DFT results

yttrium nickel aluminum silicide (Y2Ni3AlSi4) (P-4m2, No. 115) was studied in PBEsol, where its DOS within ~0.4 eV of E_F equals 0.317 states/eV per atom. The (10-10) surface of Au2Zn3 (P-3m1) (11.1 Å film) was studied in GAM (remark: doubtful: it includes the strain energy of another functional's geometry), where its E_surf equals 0.7 J m⁻². indium vanadium selenide (InVSe2) (P-6m2, No. 187) was studied in PBEsol, where its DOS within ~0.4 eV of E_F equals 0.531 states/eV per atom. Within PET-OMat-S (machine-learned potential), the Ca-Mg-Ag compound CaMg5Ag2 (Immm, No. 71) is found to have a cell volume per atom of 23 A^3/atom. Within GAM, MgCu5 (F-43m) is found to have a DOS within ~0.4 eV of E_F of 0.334 states/eV per atom. MnVP2O8F2 (P-1, No. 2) was studied in N12, where its maximum atom-resolved spin moment equals 3.496 Bohr magnetons. Bi2Se2Te (Immm) was studied in CHGNet 0.3.0 (machine-learned potential), where its cell volume per atom equals 35 A^3/atom. Experimentally, Bi2Se2Te (R-3m) has a volume of 29.43 Å³/atom (diffraction). Within HSE06, substitutional Pb on the Li site (PbLi) in lithium scandium titanium oxide (LiScTi2O6) (Pmc21, No. 26) (sublattice concentration 1/4) is found to have a calculated largest E_g near the Fermi energy of 2.553 eV, a calculated energy gap between occupied and unoccupied states of 0.227 eV, a total spin magnetic moment of the cell of 1 Bohr magnetons and a maximum atom-resolved spin moment of 0.190 Bohr magnetons. the Sc-Ni-Sn compound Sc2Ni3Sn2 (R3m, No. 160) was studied in LDA, where its DOS within ~0.4 eV of E_F equals 0.683 states/eV per atom. Substitutional As on the Ir site (AsIr) in pyrite iridium dioxide (sublattice concentration 1/16) was studied in PBEsol, where its substitution energy E_sub equals -0.3 eV. The (010) surface of barium silver vanadium sulfide (BaAg2VS4) (I222, No. 23) (10.5 Å thin film) was studied in r²SCAN, where its DOS within ~0.2 eV of E_F equals 0.198 states/eV per atom, its spin polarization near E_F equals 100 % and its maximum atom-resolved spin moment equals 1.676 Bohr magnetons. Within HSE06, substitutional Rh on the Co site (RhCo) in Hf-Co-Ag compound HfCo4Ag (F-43m, No. 216) (sublattice concentration 1/16) (remark: doubtful: the cell isn't fully relaxed) is found to have a DOS within ~0.4 eV of E_F of 0.364 states/eV per atom, a spin polarization near E_F of -4.59 %, a total spin magnetic moment of the cell of 26.26 Bohr magnetons and a maximum atom-resolved spin moment of 2.110 Bohr magnetons.